compound & space group & system & method & remark & result & measured \\
\hline
tetragonal AlGaP$_2$ & I-42d & - & r²SCAN & - & ΔH$_f$ -0.63 eV/atom & - \\
triclinic AlGaCdSSe$_3$ & P1 & +2% biaxial strain in the (001) plane, other dimensions held & r²SCAN & - & lowest zone-centre optic mode frequency (negative when imaginary) 65.62 cm^-1 & - \\
rhombohedral AlZnPS & R3m & +1% biaxial strain in the (10-10) plane & PBEsol & - & atomic volume 20.0 Å^3/atom & - \\
HfCu & P4/nmm & - & HSE06 & - & bulk modulus K 126 GPa & - \\
tetragonal B$_4$NAs$_2$Bi & I-4 & - & HSE06 & - & ΔH$_f$ 0.33 eV/atom & - \\
hexagonal MgSr$_5$ & P-6m2 & - & r²SCAN & - & ΔH$_f$ 0.06 eV/atom & - \\
hexagonal GeSiC$_2$ & P-6m2 & - & r²SCAN+D3(BJ) & - & calculated band-gap energy 1.78 eV & - \\
rhombohedral SrBaS$_2$O$_8$ & R-3 & - & PBEsol & - & θ$_D$^el 321.1 K & - \\
trigonal Zn$_2$SSe & P3m1 & -0.5% biaxial strain in the (0001) plane & HSE06 & - & calculated band-gap energy 2.69 eV & - \\
triclinic LiS$_8$ & P-1 & at 3 GPa & r²SCAN+D3(BJ) & - & atomic volume 18.9 Å^3/atom & - \\
orthorhombic Zr$_3$La & Cmmm & - & HSE06 & - & ΔH$_f$ 0.27 eV/atom & - \\
Pt5Se6Te4 & P3m1 & - & HSE06+D3(BJ) & without LO-TO splitting & top zone-centre optical mode 227 cm^-1 & - \\
trigonal Pb$_2$Cd$_2$SSe$_3$ & P3m1 & - & SevenNet-0 (machine-learned potential) & - & ΔH$_f$ -0.52 eV/atom & - \\
rutile SnO$_2$ & P4$_2$/mnm & -1.5% uniaxial strain along [110] & PET-OMAD-S (machine-learned potential) & - & directionally averaged lattice thermal conductivity κ$_L$ at 300 K 35.96 W/(m·K); 300 K lattice thermal conductivity (LTC) transverse to the c axis 30.63 W/(m·K); κ$_L$,c(300 K) 46.63 W/(m·K); Tr(κ$_L$)/3 at 300 K with zero isotopic mass variance 37.78 W/(m·K) & unstrained SnO2 (P42/mnm): thermal conductivity = 30.3 W/(m K) (ceramic, 311 K, 98% SnO2, bulk density 6.62 g/cm3), thermal conductivity = 98 W/(m K) (along c, 300 K); unstrained SnO2 (rutile, P42/mnm): thermal conductivity = 55 W/(m K) (in the basal plane) \\
tetragonal Ga$_2$AlPAs$_2$ & I-4m2 & - & LDA & without LO-TO splitting & top zone-centre optical mode 396 cm^-1 & - \\
Zn2SeTe & P3m1 & at 0.5 GPa & PBEsol & - & atomic volume 24.9 Å^3/atom & - \\
CsLi2BiBr6 & R-3 & +1% biaxial strain in the (10-10) plane, other dimensions held & PBEsol & - & lowest zone-centre optic mode frequency (negative when imaginary) 29.99 cm^-1; mean electronic dielectric constant ε$_∞$ 3.288; long-wavelength refractive index n$_∞$ averaged over polarisation directions 1.813 & - \\
tetragonal AlGa$_2$P$_2$As & I-4m2 & at 2 GPa & WC & - & calculated minimum direct band gap 1.428 eV & - \\
monoclinic Mo$_2$CrLi$_3$O$_6$ & C2/m & - & vdW-DF-cx & not the ground state; doubtful & atomic volume 8.9 Å^3/atom & - \\
SrCaLa4In2N2 & I4/mmm & - & HISS & - & atomic volume 26.9 Å^3/atom & - \\
orthorhombic PbNb$_5$ & Cmmm & - & PBEsol & - & density of states N(E) averaged over approximately E$_F$ ± 0.2 eV 0.850 states/eV per atom; G$_H$ 54.36 GPa; E$_{VRH}$ 147.3 GPa; Poisson's ratio from the Hill-averaged bulk and shear moduli 0.355; longitudinal wave velocity of the polycrystalline aggregate 4.890 km/s; aggregate shear-wave velocity V$_S$ 2.318 km/s & - \\
thortveitite (Sc2Si2O7) & C2/m & - & revTPSS & - & calculated band-gap energy 4.59 eV & - \\
rhombohedral BiInK$_2$I$_6$ & R3 & - & DD-r²SCANH & - & calculated band-gap energy 2.41 eV & - \\
trigonal Zn$_4$Hg$_3$CdS$_8$ & P3m1 & - & LDA & doubtful: the gap is so narrow that the bands may be crossed or inverted & calculated minimum direct band gap 0.102 eV & - \\
tetragonal AlRuW & I4mm & - & PBEsol & - & atomic volume 14.1 Å^3/atom & - \\
Hf3SiO8 & Immm & - & LDA & - & ΔH$_f$ -3.65 eV/atom & - \\
tetragonal LuBa$_2$O$_3$Br & P4/nmm & - & MACE-MPA-0+D3(BJ) (machine-learned potential) & without LO-TO splitting & top zone-centre optical mode 572 cm^-1 & - \\
Mg2Hg2Se3Te & P3m1 & -1% biaxial strain in the (0001) plane & LDA & - & atomic volume 28.3 Å^3/atom & - \\
monoclinic Cd$_2$Pb$_4$S$_3$Se$_3$ & C2/m & - & DD-r²SCANH & - & calculated minimum direct band gap 1.255 eV & - \\
RuIr2Si2 & P-3m1 & - & PBEsol & - & atomic volume 13.9 Å^3/atom & - \\
monoclinic PbCdC$_4$N$_4$S$_4$ & C2 & - & BEEF-vdW & doubtful: it relaxed to a cell whose proportions differ from the given one's by over 8% & ΔH$_f$ 0.00 eV/atom & - \\
monoclinic Ba$_2$CN$_2$I$_2$ & C2/m & - & vdW-DF-C09 & - & lowest zone-centre optic mode frequency (negative when imaginary) 54.81 cm^-1 & - \\